With r2SCAN+rVV10, we obtain for a (001)-oriented surface of lambda-manganese dioxide (8.0 Å film) (remark: not the ground state) a max. atomic spin moment m_s of 2.669 Bohr magnetons.
Calculations on NaMnSi2O6 (C2/c) with optPBE-vdW yield a max. atomic spin moment m_s of 3.602 Bohr magnetons.
With TASK, we obtain for C on the N site (site 6 of 8) in Ga2AlB5N8 (R3m) (3.12% C) a max. atomic spin moment m_s of 0.322 Bohr magnetons.
Calculations on TiMo3S7Te (P3m1) with HSE06 yield a max. atomic spin moment m_s of 0.588 Bohr magnetons.
With r²SCAN, we obtain for Re on the Ta site in TaNbO5 (Cc) (1 in 4) (remark: doubtful: two programs disagree under PBEsol) a max. atomic spin moment m_s of 0.945 Bohr magnetons.
With HSE06, we obtain for GdBiO4 (P2_1/c) a max. atomic spin moment m_s of 6.926 Bohr magnetons.
Calculations on Zr2TiVS8 (P-3m1) with PBEsol+SOC yield a max. atomic spin moment m_s of 1.115 Bohr magnetons and a maximum on-site orbital magnetic moment (absolute value) of 0.010 Bohr magnetons.
Calculations on Li2BaMnV2O8 (P-3) with r2SCAN+rVV10 yield a max. atomic spin moment m_s of 4.361 Bohr magnetons.
Calculations on ordered VMoS2Te0.5Se1.5 (Pm) with HSE06+D3(BJ) yield a max. atomic spin moment m_s of 1.231 Bohr magnetons.
Calculations on a neutral native H interstitial in ScAgH4Cr2O10 (P-1) (36-atom cell) with HSE06 (remark: doubtful: differences from other cells or methods may come from unequal k-meshes, smearings or other settings) yield a max. atomic spin moment m_s of 0.821 Bohr magnetons.
With MS0, we obtain for cubic perovskite cesium manganese chloride a max. atomic spin moment m_s of 4.475 Bohr magnetons.
With r²SCAN, we obtain for a neutral O monovacancy (site 6 of 8) in Ag2Te3Mo3O16 (C2) (24-atom cell) (remark: doubtful: differences from other cells or methods may come from unequal k-meshes, smearings or other settings) a max. atomic spin moment m_s of 0.517 Bohr magnetons.
Calculations on a (010)-oriented surface of Fe2Nb2O7 (C2/m) (8.1 Å film) with HSE06 yield a max. atomic spin moment m_s of 3.515 Bohr magnetons.
Calculations on a neutral Al monovacancy in a sheet of AlGeTe3 (40-atom cell) with r²SCAN yield a max. atomic spin moment m_s of 0.204 Bohr magnetons.
With GGA-PBEsol, we obtain for HfV2MoO6 (R3) a max. atomic spin moment m_s of 1.698 Bohr magnetons.
With HSE06, we obtain for Cs2IrFCl5 (I4mm) a max. atomic spin moment m_s of 0.675 Bohr magnetons.
Calculations on MnBi2S4 (P-1) with Hartree-Fock (remark: not the ground state) yield a max. atomic spin moment m_s of 4.722 Bohr magnetons.
Calculations on a sheet of NiBi2F8 (C2/m) (2 layers) with HSE06 (remark: not the ground state) yield a max. atomic spin moment m_s of 1.799 Bohr magnetons.
With WC, we obtain for the (010) surface of SrNi2ZnF8 (Cmmm) (10.5 Å film) a max. atomic spin moment m_s of 1.693 Bohr magnetons.
With HSE06, we obtain for the (100) surface of Rb2NiCl5 (I4mm) (14.1 Å film) a max. atomic spin moment m_s of 0.973 Bohr magnetons.
As measured, TbHO2 (P21/m) has an ordered moment of 8.02 μB (for Tb, at 4.2 K, by neutron diffraction, on a powder). Calculations on monoclinic TbHO2 with HSEsol yield a max. atomic spin moment m_s of 5.909 Bohr magnetons.
Measurements on unstrained MnO (NaCl type, rhombohedrally distorted, R-3m) find an ordered moment of 4.7 μB (for Mn). With r²SCAN, we obtain for MnO (manganese(II) oxide) (R-3m) (under -3.6% of biaxial strain in the (0001) plane) a max. atomic spin moment m_s of 4.416 Bohr magnetons.
Calculations on a nanosheet of Ti2VSn2S10 (C2/m) (1 layer) with r2SCAN+D3(BJ) yield a max. atomic spin moment m_s of 1.044 Bohr magnetons.
With r²SCAN, we obtain for Nb on the Bi site in eulytite (bismuth orthosilicate) (1 in 8) (remark: doubtful) a max. atomic spin moment m_s of 1.083 Bohr magnetons.
Calculations on a (100)-oriented surface of RbK2OsO4 (I-4m2) (9.5 Å film) with GGA-PBEsol yield a max. atomic spin moment m_s of 0.620 Bohr magnetons.
Calculations on a (110)-oriented surface of Hf2NiAg3 (P4mm) (7.2 Å film) with r²SCAN (remark: doubtful: a missing or small moment may come from starting with too little spin, or none) yield a max. atomic spin moment m_s of 0.001 Bohr magnetons.
With GGA-PBEsol, we obtain for a (11-20)-oriented surface of CuAlF6 (R-3) (7.3 Å film) a max. atomic spin moment m_s of 1.035 Bohr magnetons.
With MS2, we obtain for ordered Fe3Si0.25Ge0.75 (Pm-3m) a max. atomic spin moment m_s of 2.571 Bohr magnetons.
Calculations on a sheet of V2Pt3S3Se7 (Cm) (1 layer) with GGA-PBEsol yield a max. atomic spin moment m_s of 1.079 Bohr magnetons.
Calculations on Sc2VAlO6 (R3) with r²SCAN yield a max. atomic spin moment m_s of 1.592 Bohr magnetons.
With r²SCAN, we obtain for a (010)-oriented surface of Pb2FeBiO6 (C2/m) (5.7 Å film) (remark: not the ground state) a max. atomic spin moment m_s of 2.101 Bohr magnetons.
Calculations on a neutral Ti vacancy (site 2 of 2) in HfTi2SiO8 (Imm2) (48-atom cell) with HSE06 (remark: doubtful: the cell's symmetry or starting geometry may have kept it from a lower structure) yield a max. atomic spin moment m_s of 0.596 Bohr magnetons.